| Crystal | Symmetry | Case | Method | Remark | Result | measured |
|---|---|---|---|---|---|---|
| Cu₂CdGeS₃Te | #8 | substitutional Pd impurity at the Cu site, 1 in 8 | HSE06 | - | calculated largest eigenvalue gap in the neighborhood of the Fermi level 0.647 eV; calculated highest occupied to lowest unoccupied eigenvalue gap 0.000 eV | - |
| Ge₂SiN₄ | #122 | - | mTASK | - | calculated largest eigenvalue gap in the neighborhood of the Fermi level 3.915 eV; calculated highest occupied to lowest unoccupied eigenvalue gap 3.915 eV | - |
| C40 CrSi2 | P6222 | S substituting for Si, 1 in 18 | PBEsol | - | calculated largest eigenvalue gap in the neighborhood of the Fermi level 0.215 eV; calculated highest occupied to lowest unoccupied eigenvalue gap 0.000 eV | undoped CrSi2 (P6222): band gap 0.36 eV (single crystal, indirect, optical) |
| stannite-type Cu₂HgSnS₄ | - | substitutional Al impurity at the Cu site, 25% Al | PBEsol+D3(BJ) | - | calculated largest eigenvalue gap in the neighborhood of the Fermi level 0.765 eV; calculated highest occupied to lowest unoccupied eigenvalue gap 0.000 eV | undoped Cu2HgSnS4 (I-42m): band gap 0.9 eV (powder, diffuse reflectance) |
| HgZn₅Se₃Te₃ | #8 | neutral antisite Se on the Te sublattice (site 2 of 3), 36-atom cell | HSE06 | - | calculated largest eigenvalue gap in the neighborhood of the Fermi level 1.379 eV; calculated highest occupied to lowest unoccupied eigenvalue gap 1.379 eV | - |
| GeCu₂O₄ | #15 | substitutional vanadium impurity at the Ge site, 1 in 4 | PBEsol | doubtful: it relaxed to a cell whose proportions differ from the given one's by over 8% | calculated largest eigenvalue gap in the neighborhood of the Fermi level 0.551 eV; calculated highest occupied to lowest unoccupied eigenvalue gap 0.000 eV | - |
| P₂WO₈ | #2 | substitutional H impurity at the O site (site 4 of 6), 1 in 32 | HSE06 | doubtful: a hybrid seldom loses a moment, so this one has probably kept a false state from its start | calculated largest eigenvalue gap in the neighborhood of the Fermi level 3.295 eV; calculated highest occupied to lowest unoccupied eigenvalue gap 0.000 eV; total magnetization of the cell 0.000 μ_B; largest single-site spin moment (m_max) 0.149 μ_B | - |
| In₄P₃As | #25 | - | TPSS | - | calculated largest eigenvalue gap in the neighborhood of the Fermi level 0.430 eV; calculated highest occupied to lowest unoccupied eigenvalue gap 0.430 eV | - |
| InGa₃Se₄ | - | nanosheet | HISS | - | calculated largest eigenvalue gap in the neighborhood of the Fermi level 2.949 eV; calculated highest occupied to lowest unoccupied eigenvalue gap 2.949 eV | - |
| ZrSSe | #156 | substitutional As impurity at the Se site (site 5 of 5), 1 in 15 | HSE06+D3(BJ) | doubtful | calculated largest eigenvalue gap in the neighborhood of the Fermi level 0.457 eV | undoped ZrSSe (alloy, P-3m1): band gap 1.32 eV (optical absorption) |
| La3Cu3Sb4 | I-43d | - | HSE06 | - | calculated largest eigenvalue gap in the neighborhood of the Fermi level 0.543 eV; calculated highest occupied to lowest unoccupied eigenvalue gap 0.543 eV | - |
| InGa₃Se₃S | - | substitutional Si impurity at the Ga site (next to 1 In, 1 S and 2 Se) in a sheet, 1 in 12 | r2SCAN | - | calculated largest eigenvalue gap in the neighborhood of the Fermi level 1.985 eV; calculated highest occupied to lowest unoccupied eigenvalue gap 0.000 eV | - |
| CaScCuS₃ | #63 | - | HSE06 | - | calculated largest eigenvalue gap in the neighborhood of the Fermi level 1.918 eV; calculated highest occupied to lowest unoccupied eigenvalue gap 1.918 eV | - |
| GeSH2 | Cm | neutral H vacancy (site 1 of 2), 36-atom cell | r²SCAN0 | doubtful | calculated largest eigenvalue gap in the neighborhood of the Fermi level 2.048 eV | - |
| LiTlZnSe₂ | #156 | - | DD-r²SCANH | - | calculated largest eigenvalue gap in the neighborhood of the Fermi level 1.771 eV; calculated highest occupied to lowest unoccupied eigenvalue gap 1.771 eV | - |
| cinnabar-type HgSe | - | - | SCAN+rVV10 | - | calculated largest eigenvalue gap in the neighborhood of the Fermi level 1.035 eV; calculated highest occupied to lowest unoccupied eigenvalue gap 1.035 eV | HgSe (F-43m): band gap 0.0 eV (zero-gap material) |